Simulation summary

Crystal  Symmetry  System  measured  Theory  Remark  Result
Ta₃Nb₃C₂S₄  P3̄m1  -  -  r2SCAN meta-GGA  -  formation energy from the elements -0.64 eV atom⁻¹
Au₃Cl₂Br  Immm  -  -  DFT (PBEsol)  doubtful: it includes the strain energy of another functional's geometry  formation energy from the elements 0.19 eV atom⁻¹
Ti₄Co₇Ge₃Si₃  R3m  -  -  PET-OMat-S (machine-learned potential)  -  formation energy from the elements -0.62 eV atom⁻¹
InGaSe₂  P6̄m2  biaxially strained by +0.8% in the (0001) plane  -  r²SCAN+D3(BJ)  -  hole effective mass m_h* harmonically averaged over directions 0.278 mₑ; energy difference ΔE with respect to the unstrained lattice 1.048 meV atom⁻¹; mean biaxial stress (tension positive) 0.786 GPa
Hf₂ZrC₃  P3̄m1  -  -  revTPSS  -  DOS near E_F (about ±0.2 eV) 0.143 states/eV per atom
SiSn  P3̄m1  -  -  PET-OMAD-S (machine-learned potential)  -  second-order elastic constant C44 21.96 GPa
BiSeBr  Pnma  fixed BiSeI cell  -  DFT-LDA  -  nearest-neighbor distance averaged over all atoms 2.823 Å; mean Br-site bond distance (CN = 2) 3.022 Å
BaTaAsO₂  P4/mmm  -  -  DFT (PBEsol)  -  DOS near E_F (about ±0.2 eV) 0.218 states/eV per atom; Voigt–Reuss–Hill shear modulus 73.72 GPa; E_Hill 186.7 GPa; second-order elastic constant C11 266.0 GPa; second-order elastic constant C12 139.1 GPa; second-order elastic constant C13 38.76 GPa
rhombohedral BaTiO₃  -  biaxially strained by +1% in the (0001) plane  unstrained BaTiO3 (R3m): volume = 12.84 Å³/atom (diffraction)  rigid-ion Morse (force field)  doubtful  volume 13.0 Å3/atom
Ni₃Au₂Ag₃Sn₄  P2/m  -  -  r²SCAN+rVV10  doubtful: it includes the strain energy of another functional's geometry  formation energy from the elements 0.00 eV atom⁻¹
Co3GeSnS2  R-3m  -1.5% biaxial strain in the (0001) plane, other dimensions held  -  DFT (PBEsol)  -  nearest-neighbor distance averaged over all atoms 2.260 Å; shortest Co–X distance (X in the first shell) 2.139 Å; maximum distance from Co to its first-shell neighbors 2.139 Å
TaTe2  Pa-3  -  TaTe2 (C2/m): band gap = 0 eV (metallic, no gap)  DFT (PBEsol)  -  theoretical bandgap 0.00 eV
PbGeS2Se2  -  sheet  -  DFT (PBEsol)  doubtful  work function Φ 5.65 eV
Al₄P₃As  Amm2  -  -  GFN1-xTB (tight binding)  -  volume 21.4 Å3/atom
vacancy-ordered double perovskite Cs₂SnCl₆  Fm3̄m  biaxially strained by +1.2% in the (001) plane  unstrained Cs2SnCl6 (Fm-3m): volume = 30.77 Å³/atom (diffraction)  vdW-DF-cx  -  volume 31.4 Å3/atom
HfSnO₄  Cmmm  -  -  DFT (PBE)  -  theoretical bandgap 2.44 eV